DFT results

formula	symmetry	case	lab value	functional	result
Cd<sub>3</sub>Hg<sub>3</sub>S<sub>4</sub>Se<sub>2</sub>	P1	(1,1) superlattice	-	r²SCAN+rVV10	formation energy -0.5 eV/atom
Li<sub>2</sub>MnBr<sub>4</sub> (lithium manganese bromide)	Cmmm	-	a = 7.778, b = 11.066, c = 3.882 Å (neutron powder diffraction, on the paper's own axes)	PBEsol	lattice constant a 7.691 Å; lattice constant b 10.87 Å; lattice constant c 3.813 Å; density 4.045 g/cm³; mean distance to the nearest neighbour 2.669 Å; mean distance from Br to its 4 nearest neighbours 2.691 Å
BaSrCd<sub>2</sub>Bi<sub>2</sub>H<sub>2</sub>	P2<sub>1</sub>/m	(2,2) superlattice	-	PBEsol	formation energy -0.5 eV/atom
Zr3Pb	P63/mmc	-	-	PBEsol	density of states within about 0.4 eV of the Fermi level 0.991 states/eV per atom